{"compound": "wolframite-type MgWO4", "method": "r2SCAN", "remark": "doubtful", "harmonic mean of the directional hole effective masses [m₀]": 4.000}
{"compound": "V5Mo2", "space_group": "I4/mmm", "method": "PBEsol", "remark": "without LO-TO splitting", "highest phonon wavenumber at q = 0 (without LO–TO splitting) [1/cm]": 293}
{"compound": "YTaN2O", "space_group": "Fmmm", "system": "at the lattice parameters of LaTaN2O", "method": "HSE06", "theoretical minimum direct band gap [eV]": 2.009, "harmonic mean of the directional hole effective masses [m₀]": 0.402, "measured": "unstrained YTaN2O (alloy, Pnma): band gap 2.1 eV (diffuse reflectance)"}
{"compound": "SnTe2", "space_group": "P63mc", "method": "LDA", "remark": "doubtful", "electronic DOS in a window of about ±0.2 eV centered on the Fermi energy [states/eV per atom]": 0.536}
{"compound": "In7Te10", "space_group": "R32", "system": "-0.75% biaxial strain parallel to (0001)", "method": "r2SCAN", "energy difference ΔE with respect to the unstrained lattice [meV atom⁻¹]": 0.436, "⟨σ∥⟩ (tension positive) [GPa]": -0.231}
{"compound": "HgSiSe", "space_group": "P21/m", "method": "MGGAC", "theoretical electronic band gap [eV]": 0.00}
{"compound": "FePd2", "space_group": "Pnma", "method": "PET-OMat-S (machine-learned potential)", "E_form [eV/atom]": -0.10}
{"compound": "LiAg2PCl6", "space_group": "R3", "method": "r2SCAN", "average volume per atom [Å3/atom]": 32.7}
{"compound": "LaZn4", "space_group": "Cmcm", "system": "+1.8% shear deformation between [001] and [100]", "method": "MACE-MPA-0 (machine-learned potential)", "energy difference ΔE with respect to the unstrained lattice [meV atom⁻¹]": 0.781, "τ [GPa]": 0.694}
{"compound": "Sr2Zr3O8", "space_group": "C2/m", "method": "rigid-ion Morse (force field)", "remark": "without LO-TO splitting", "highest phonon wavenumber at q = 0 (without LO–TO splitting) [1/cm]": 760}
{"compound": "C18H10Se4", "space_group": "P-1", "system": "on the lattice of C18H10Te4", "method": "B3PW91", "theoretical minimum direct band gap [eV]": 1.308}
{"compound": "Ba2Cu2Cd2Te5", "space_group": "P1", "system": "at 1 GPa", "method": "r2SCAN", "harmonic mean of the directional hole effective masses [m₀]": 0.415}